Compound  Symmetry  System  Method  Result  measured
YCl  -  I substituting for Cl in a sheet, 1 in 18  DFT-PBEsol  lattice constant a 3.670 Å; thickness between the outermost atoms 6.857 Å; average distance from the dopant site to its 3 nearest neighbors 3.093 Å; areal strain based on area per atom 0.501 %  -
Sn2Zr2S7Se  P3m1  -  r2SCAN+D3(BJ)  lattice constant a 3.679 Å; lattice parameter c 23.87 Å  -
α-gallia  -  -  DFT (r2SCAN)  lattice constant a 4.998 Å; lattice parameter c 13.47 Å; crystallographic density Dx 6.407 g/cm³; mean nearest-neighbour (NN) spacing 1.932 Å; shortest interatomic distance 1.932 Å  a = 4.982, c = 13.433 Å (powder), density 6.44 g/cm³ (alpha)
FeZr6Te2  P-62m  -  DFT (r2SCAN)  lattice constant a 7.811 Å; lattice parameter c 3.605 Å; crystallographic density Dx 7.483 g/cm³; mean nearest-neighbour (NN) spacing 2.808 Å; average distance from Te to its 9 nearest neighbors 3.003 Å  a = 7.757, c = 3.625 Å (powder XRD)
chalcopyrite copper gallium selenide  -  -  DFT-PBEsol  lattice constant a 5.569 Å; lattice parameter c 11.07 Å  a = 5.61 Å (298 K)
MoWSTe3  P3m1  antimony substituting for tellurium (site 1 of 3), 8.33% Sb  rev-vdW-DF2  lattice constant a 3.419 Å; lattice parameter c 13.70 Å; average distance from the dopant site to its 3 nearest neighbors 2.777 Å; lattice volume change on a per-atom basis -0.727 %  -
Cs4ZnCl6  Im-3m  Br substituting for Cl, 1 in 18  DFT-PBEsol  lattice constant a 9.631 Å; avg. dopant–NN distance 3.473 Å; lattice volume change on a per-atom basis 0.812 %  -
ordered Ga1.5Al0.5O3  R3  mercury substituting for gallium (site 1 of 3), 1 in 12  DFT (r2SCAN)  lattice constant a 4.982 Å; lattice parameter c 13.39 Å; average distance from the dopant site to its 6 nearest neighbors 2.232 Å; lattice volume change on a per-atom basis 2.685 %  -
rutile stannic oxide  -  -  DFT (r2SCAN)  lattice constant a 4.766 Å; lattice parameter c 3.208 Å; crystallographic density Dx 6.868 g/cm³; mean nearest-neighbour (NN) spacing 2.062 Å; average distance from Sn to its 6 nearest neighbors 2.067 Å  a = 4.74, c = 3.19 Å (rutile), density 7 g/cm³ (cassiterite, synthetic)
Cu2ThGe2  I4/mmm  -  DFT-PBEsol  lattice constant a 4.144 Å; lattice parameter c 9.972 Å; crystallographic density Dx 9.781 g/cm³; mean nearest-neighbour (NN) spacing 2.573 Å; shortest interatomic distance 2.420 Å  a = 4.152, c = 10.14 Å (ThCr2Si2 type)
Mo3WS2Te6  P-6m2  chlorine substituting for sulfur, 1 in 6  rev-vdW-DF2  lattice constant a 3.444 Å; lattice parameter c 27.25 Å; average distance from the dopant site to its 3 nearest neighbors 2.585 Å; lattice volume change on a per-atom basis 0.170 %  -
LiAgSe  F-43m  -  DFT-PBE  lattice constant a 6.266 Å; crystallographic density Dx 5.232 g/cm³; mean nearest-neighbour (NN) spacing 2.713 Å; average distance from Ag to its 4 nearest neighbors 2.713 Å  -